DFT results

DFT-PBEsol predicts that substitutional Bi on the Si site (BiSi) in PbSiS₃ in R3c (12.5% Bi substitution) has an a-axis lattice constant of 6.657 Å, a lattice parameter c of 20.98 Å, an average nearest-neighbor distance at the 3-coordinate dopant site of 2.571 Å and a change in average atomic volume of 0.522 %.
optB88-vdW predicts that a neutral P vacancy (next to 2 In and 4 Y) in Y3InP4 in Pm-3m (32-atom cell) has a DOS near EF (about ±0.4 eV) of 0.254 states/eV per atom.
DFT (LDA) predicts that Ba₃Ti₂SnO₉ in Cmmm (remark: doubtful: it includes the strain energy of another functional's geometry) has a heat of formation of -3.2 eV per atom.
PBEsol+D3(BJ) predicts that α-cristobalite GeO2 in P41212 has a calculated direct band gap of 3.391 eV. When GeO2 (rutile, P42/mnm) is measured, the band gap is 4.6 eV (single crystal, spectroscopic ellipsometry).
PBE+D3(BJ) gives a sheet of NbSe2 in P63/mmc (4 layers) a work function φ of 5.6 eV. Measurements on NbSe2 (P63/mmc) find a work function of 5.9 eV.
DFT-PBEsol gives NaAgClBr(112̄0) surface in R3m (4.1 Å thin film) a surface energy of 0.2 J/m2.
PBE+D3(BJ) predicts that Ga₂AsBi in C222 (biaxially strained by -1.5% in the ordered crystal's own (110) plane) has a calculated HOMO-LUMO energy gap ΔEHL of 0.000 eV.
HSE06@PBE predicts that substitutional Cl on the O site (ClO) in sinoite (disilicon dinitride oxide) (1 out of 6) has a calculated maximum gap around the Fermi energy of 4.412 eV, a calculated HOMO-LUMO energy gap ΔEHL of 1.119 eV, a total spin moment per cell of 1 μ_B and a maximum site-projected spin moment of 0.167 μ_B.
revPBE predicts that Fe₂Ni(0001) surface in P3̄m1 (12.1 Å thin film) has a work function φ of 3.9 eV.
DFT-HSE06 gives a sheet of boron nitride an E_vac − E_VBM of 6.6 eV.
DFT-PBE gives Sr₂PH(112̄0) surface in P3m1 (8.8 Å thin film) an E_vac − E_VBM of 3.3 eV.
DFT-PBEsol predicts that a neutral N vacancy (site 5 of 5) in Hf2Zr4CN5 in P3m1 (36-atom cell) has a mean radial displacement of the defect's first coordination shell (positive outward) of 0.062 Å and a displacement d_max of the most displaced host atom of 0.069 Å.
DFT-PBEsol gives Cs3GaCl6 in Fm-3m a volume of 34 Å3/atom.
DFT-PBE gives ZrTiSi₄(010) surface in Amm2 (5.4 Å thin film) a work function φ of 4.4 eV.
DFT-r2SCAN predicts that V substituting for Zr in Zr2CrB2 in P4/mbm (1 in 12) (remark: not the ground state; doubtful: it includes the strain energy of another functional's geometry) has a substitution energy E_sub of 0.4 eV.
DFT-PBEsol predicts that Cu₂ZnSnSeS₃ in P1 has a ρ of 4.984 g/cm^3, an average nearest-neighbour interatomic distance of 2.319 Å, an a-axis lattice constant of 5.448 Å, a cell parameter along the b axis of 5.453 Å, a lattice parameter c of 6.674 Å and an average distance from S to its 4 nearest neighbors of 2.334 Å.